Calculated properties

1. AuCoSe₂ in P6₃/mmc, no. 194, in the AuCoS₂ lattice: PBEsol lowest Γ-point phonon frequency excluding acoustic modes (imaginary reported as negative) -33.38 cm^-1
2. ZrMoZn₄ in F-43m, no. 216: r2SCAN λ_ep 0.215, electronic MFP λ_e (T = 300 K) 7.287 nm
3. ZrHf₂SSe₅ in P3m1, no. 156: r2SCAN+D3(BJ) electron effective mass m* 0.52 m₀
4. In₅As₄Sb in R3m, no. 160, P = 2 GPa: vdW-DF-C09 volume per atom 29 Å3/atom
5. Ta₂TiV₂N₅ in P3m1, no. 156: WC DOS within ~0.2 eV of E_F 0.325 states/eV per atom
6. La₂BiO₂ in I4/mmm, no. 139, ε_biax = +1.6% in the (001) plane: revTPSS DOS within ~0.2 eV of E_F 0.164 states/eV per atom
7. Ce2N2Se in P-3m1: HSE06 calculated minimum direct band gap 1.961 eV
8. Y₂LuAlO₆ in R-3, no. 148: r2SCAN+D3(BJ)-ATM (remark: doubtful) orientationally averaged effective hole mass (harmonic average) 1.273 m₀
9. Ta₃NbW₂Zn₂ in I4mm, no. 107: HSE06 volume per atom 16 Å3/atom
10. Tb₂Mn₃CoSi₄ in C222, no. 21: PET-OMat-S (machine-learned potential) volume per atom 16 Å3/atom
11. Ga₈NP₇ in P-4m2, no. 115: HSE12 calculated minimum direct band gap 1.709 eV
12. Pb₅STe₄ in R-3m, no. 166: PBEsol elastic stiffness constant C13 36.87 GPa, elastic stiffness constant C33 66.72 GPa, elastic stiffness constant C44 45.97 GPa, Poisson's ratio (Hill) 0.256, longitudinal sound speed in the polycrystalline material 3.190 km s⁻¹, polycrystalline transverse sound velocity 1.827 km s⁻¹
13. HfRuAl₂ in I-4m2, no. 119: PET-MAD-S 1.6 (machine-learned potential) volume per atom 16 Å3/atom
14. TiRu₂Al₃ in Pm, no. 6: LDA calculated VBM–CBM gap 0.0 eV
15. NaAgPtF6 in P312: M06-SX volume per atom 15 Å3/atom
16. InCu in P6₃/mmc, no. 194: PBEsol DOS within ~0.2 eV of E_F 0.440 states/eV per atom, average Fermi velocity 10.28 10⁵ m/s
17. CAsO₃ in R-3m, no. 166: r2SCAN+D3(BJ)-ATM electron effective mass m* 0.31 m₀
18. Ag₂ZnSiS₄ in I-4, no. 82: r2SCAN+D3(BJ)-ATM (remark: without LO-TO splitting) ω_max(Γ) 503 cm^-1
19. aluminum tetraoxycarbide in Cmc2₁, no. 36: LDA ΔH_f -2.5 eV/atom [measured: formation enthalpy = -2303 kJ/mol (powder, 298.15 K, vapour pressure measurements)]
20. Ga6Se5S in P3m1, +1.6% uniaxial strain along [1-100]: PET-OMAD-S+D3(BJ) (machine-learned potential) lowest Γ-point phonon frequency excluding acoustic modes (imaginary reported as negative) 20.13 cm^-1
21. Cu₂ZnPbS₂Se₂ in Fmm2, no. 42: PBEsol (remark: without LO-TO splitting) ω_max(Γ) 295 cm^-1
22. Cd2AgZn in P4mm: LDA DOS within ~0.2 eV of E_F 0.234 states/eV per atom, average Fermi velocity 12.08 10⁵ m/s
23. chlorosilane in Cmc2₁, no. 36, P = 4 GPa: HSE06+BSE binding energy of the lowest Q = 0 exciton 0.869 eV, spectral position of the lowest-energy bright exciton 5.749 eV, index of refraction at 589 nm (excitons included) 1.920
24. VNb₂ in Cmmm, no. 65: PET-MAD-S 1.6 (machine-learned potential) ΔH_f 0.0 eV/atom
25. L10 AuPd: r2SCAN volume per atom 16 Å3/atom
26. Zr3TiBi2As2 in P3m1: PET-OMat-S (machine-learned potential) (remark: without LO-TO splitting) ω_max(Γ) 267 cm^-1
27. AgCuCdSnSeS3 in P1, +3% biaxial strain in the (010) plane, other dimensions held: HSE06 calculated VBM–CBM gap 1.0 eV
28. ErCoSi in P4/nmm, no. 129: SevenNet-0 (machine-learned potential) G_H 28.51 GPa, VRH-averaged elastic modulus E 75.27 GPa, elastic stiffness constant C11 129.5 GPa, elastic stiffness constant C12 49.55 GPa, elastic stiffness constant C13 52.20 GPa, elastic stiffness constant C33 79.06 GPa
29. PbGe2S2Se in Cmc21: OFR2 (remark: doubtful: it includes the strain energy of another functional's geometry) ΔH_f -0.3 eV/atom
30. LiZnSBr in P3m1, no. 156: PET-OMat-S (machine-learned potential) volume per atom 22 Å3/atom
31. ilmenite-type CuVO3 in R-3: PBE0 volume per atom 10 Å3/atom
32. B₂NAs in Pmn2₁, no. 31, in the B₂NP lattice: HSE06 (remark: doubtful) calculated minimum direct band gap 0.718 eV